Computed values

Task: estimate the r2SCAN result for Ni6Si2B [P-62m].
Answer: magnetic moment per atom 0.00 μ_B/atom

Task: estimate the r2SCAN+U result for CoFe3Rh2O9 [P6_3/mcm].
Answer: computed energy gap 0.00 eV

Q: What does r2SCAN+rVV10 give for Ru2SiO7 [C2/c]?
A: The ΔHf is -1.59 eV per atom.

Task: estimate the r2SCAN+rVV10 result for FeGa2Te5 [P21/c].
Answer: ΔHf -0.23 eV per atom

Q: What does r2SCAN+rVV10 give for Ni3PdSb3 [Cmcm]?
A: The V/N is 16.5 Å^3/atom.

Task: estimate the the RPA on the volume (on r2SCAN's orbitals) result for BaZnO2 [P3121].
Answer: RPA equilibrium volume 16.85 Å^3/atom
Experimentally, BaZnO2 (P3121) has a volume of 17.00 Å³/atom (diffraction).

Q: What does r2SCAN give for Zr2Ta3W [R-3m]?
A: The V/N is 19.8 Å^3/atom.

Q: What does the RPA on formation and cohesion (on r2SCAN's orbitals) give for TiCu5 [F-43m]?
A: The RPA cohesive energy is 3.48 eV per atom.

Q: What does r2SCAN give for KInSe2 [R-3m]?
A: The ΔHf is -1.06 eV per atom.

Task: estimate the r2SCAN+DMFT at 600 K with a fixed double counting, paramagnetic result for La4NiTi2N7 [P4_2/mmc] (double counting: fixed, bands: r2scan, kelvin: 600).
Answer: DMFT spectral gap in the paramagnetic state 0.0 eV, largest persistent on-site moment along one axis in the paramagnetic DMFT solution 0.40 μB and max. local √⟨m_z²⟩ (DMFT) 1.08 μB

Q: What does r2SCAN give for Mg2HfV [P4/nmm]?
A: The V/N is 20.1 Å^3/atom.

Q: What does r2SCAN give for the (131) surface of LaCoNi4 [Cmmm]?
A: The WF is 3.66 eV.

Q: What does r2SCAN give for Ti2CrSn4 [P-1]?
A: The ΔHf is -0.15 eV per atom.

Q: What does r2SCAN give for Y2RuO5 [P2_1/c]?
A: The ΔHf is -2.81 eV per atom.

Task: estimate the r2SCAN result for YHfGe2N5 [P21/m].
Answer: V/N 13.3 Å^3/atom

Task: estimate the r2SCAN+rVV10 result for Ca2SnI3 [P-3m1].
Answer: ΔE_rxn for decomposition yielding solid iodine 2.05 eV per I atom and first-stage gravimetric iodine release capacity 21.9 %